Simulation summary

| formula | symmetry | system | functional | remark | result | measured |
|---|---|---|---|---|---|---|
| V3Ta4 | R-3 | on the lattice of V3Mo4 | r2SCAN | - | DOS near E$_{F}$ (about ±0.4 eV) 1.340 states/eV per atom | - |
| ramsdellite TiO$_{2}$ | Pnma, No. 62 | (100) plane strained biaxially by +1% | HSE06 | - | computed minimum vertical band gap 4.233 eV; strain energy 1.721 meV atom⁻¹; mean in-plane stress (negative in compression) 2.405 GPa | unstrained TiO2 (anatase, I41/amd): smallest direct gap 3.5 eV |
| Ca$_{2}$Si$_{3}$O$_{8}$ | C2/m, No. 12 | (001) plane strained biaxially by -0.5% | HSE06 | - | computed minimum vertical band gap 6.694 eV; median optical transition energy E$_{med}$ 14.96 eV; strain energy 0.490 meV atom⁻¹; mean in-plane stress (negative in compression) -1.262 GPa | - |
| Fe2Co3Ge | P-3m1 | - | SCAN | - | volume per atom 11.4 A^3/atom | - |
| W | P63/mmc | - | vdW-DF2 | - | volume per atom 17.5 A^3/atom | W (Im-3m): volume 15.85 Å³/atom (diffraction) |
| Cs$_{2}$CuF$_{4}$ | I4/mmm, No. 139 | - | PBEsol | - | net magnetic moment μ 0.14 μB/atom | - |
| Cs$_{2}$KSnOF$_{5}$ | I4mm, No. 107 | -1.6% [110] uniaxial strain | PBEsol | - | strain energy 1.096 meV atom⁻¹; tension-positive uniaxial stress -1.096 GPa | - |
| C$_{4}$HN$_{5}$ | P2$_{1}$/c, No. 14 | - | r2SCAN+D3(BJ) | - | unit cell dimension a 5.987 angstrom; cell parameter along the b axis 10.93 angstrom; lattice constant c 7.513 angstrom; theoretical density 1.613 g/cm3; average nearest-neighbour interatomic distance 1.196 angstrom; lattice angle β of the conventional cell 94.08 ° | a = 6.016, b = 11.217, c = 7.562 Å (single crystal, 200 K, single-crystal X-ray diffraction, on the paper's own axes) |
| LiFeSn$_{2}$O$_{6}$ | R3, No. 146 | moments aligned in the same direction | r2SCAN | - | net magnetic moment μ 0.50 μB/atom | - |
| SbFeO$_{3}$ | Pnma, No. 62 | - | r2SCAN | not the ground state | theoretical density 6.368 g/cm3; average nearest-neighbour interatomic distance 2.044 angstrom; unit cell dimension a 5.785 angstrom; cell parameter along the b axis 7.658 angstrom; lattice constant c 5.312 angstrom; average of the 6 shortest interatomic distances from the Fe site 2.081 angstrom | - |
| BaNb2O6 | Pmma | -1.2% biaxial strain in the (001) plane | PBEsol | - | volume per atom 13.7 A^3/atom | unstrained BaNb2O6 (P21/c): volume 13.86 Å³/atom (diffraction) |
| AlGaTe$_{2}$ | Cm, No. 8 | - | SevenNet-l3i5+D3(BJ) (machine-learned potential) | - | lowest zone-center optical phonon frequency (negative if imaginary) 34.77 cm^-1 | - |